Calculated properties

Q: What does GGA-PBEsol give for BeO (P63/m) (at 1.5 GPa)?
A: The volume is 8.1 Å³/atom.
As measured, BeO (P63mc) at ambient pressure has a volume of 6.90 Å³/atom (diffraction).